Compound	Symmetry	Case	experiment	Method	Computed band gap [eV]
BP	P63/mmc	sheet, 3 layers	bulk BP (F-43m): band gap 2.0 eV (298 K)	DFT-HSE06	0.53
m-O$_{2}$Zr	-	-	band gap 5.5 eV	HSE06@PBE	5.58